{"compound": "AuNa2As", "space_group": "Cmcm, #63", "method": "DFT (PBE)", "lattice constant a [Å]": 8.927, "lattice constant b [Å]": 7.081, "lattice constant c [Å]": 5.917, "experimental value": "a = 8.871 Å (on the paper's own axes)"}